DFT-PBEsol gives Zn₂ScSbO₆ in R3 (+1.2% strain applied along the [0001] axis) (remark: without LO-TO splitting) a highest zone-center phonon frequency of 691 cm-1.
DFT-HSE06 gives NiCo₂Si₃P₆ in C2 (remark: doubtful: the cells may differ in a second way, such as a distortion that only some of them made, so their differences needn't come from the stated change; without LO-TO splitting) a highest zone-center phonon frequency of 570 cm-1.
DFT-PBEsol gives Bi₆Ag₃PtNi₂ in R3̄ (+1% (0001) biaxial strain) (remark: without LO-TO splitting) a highest zone-center phonon frequency of 182 cm-1.
PET-OMAD-S (machine-learned potential) predicts that SnZn₂SiAs₄ in I4̄2m (+1.6% (001) biaxial strain, out-of-plane dimension fixed) (remark: without LO-TO splitting) has a highest zone-center phonon frequency of 378 cm-1.
SevenNet-0 (machine-learned potential) gives BeMgGeSiAs₄ in I4̄ (in the MnBeGeSiAs₄ lattice) (remark: without LO-TO splitting) a highest zone-center phonon frequency of 469 cm-1.
PET-OMAD-S (machine-learned potential) predicts that In2Al2As3Sb in Amm2 (remark: without LO-TO splitting) has a highest zone-center phonon frequency of 332 cm-1.
DFT-r2SCAN gives Cu₂PdNi₅ in I4/mmm (remark: without LO-TO splitting) a highest zone-center phonon frequency of 306 cm-1.
SevenNet-0 (machine-learned potential) predicts that SnGe₈Pb₃ in Pmm2 (P = 1.5 GPa) (remark: doubtful: it relaxed to a cell whose proportions differ from the given one's by over 8%; without LO-TO splitting) has a highest zone-center phonon frequency of 218 cm-1.
r2SCAN+D4 gives Li₄Cs₂AsSb in Pmm2 (remark: without LO-TO splitting) a highest zone-center phonon frequency of 440 cm-1.
DFT-HSE06 gives Pt₇Mn in Fm3̄m (remark: not the ground state; without LO-TO splitting) a highest zone-center phonon frequency of 211 cm-1.
DFT-PBEsol gives Ta₅NbC₆ in P3̄m1 (remark: without LO-TO splitting) a highest zone-center phonon frequency of 685 cm-1.
rVV10 gives β-arsenic tritelluride in R3̄m (-1.6% (0001) biaxial strain) (remark: without LO-TO splitting) a highest zone-center phonon frequency of 191 cm-1. Experiment gives unstrained As2Te3 (R-3m) a highest zone-centre phonon of 198.3 cm⁻¹ (powder, 295 K, Raman scattering).
DFT-PBEsol predicts that InGa₄ in C2/m (remark: without LO-TO splitting) has a highest zone-center phonon frequency of 215 cm-1.
DFT-PBEsol predicts that Pb₂Ge₃SeTe₄ in Imm2 (remark: without LO-TO splitting) has a highest zone-center phonon frequency of 158 cm-1.
DFT-r2SCAN predicts that InGa₃AsBi₃ in Amm2 (-0.5% (001) biaxial strain) (remark: without LO-TO splitting) has a highest zone-center phonon frequency of 216 cm-1.
DFT-r2SCAN gives Ba3V2O8 in R-3m (-0.5% biaxial strain in the (0001) plane) (remark: without LO-TO splitting) a highest zone-center phonon frequency of 872 cm-1.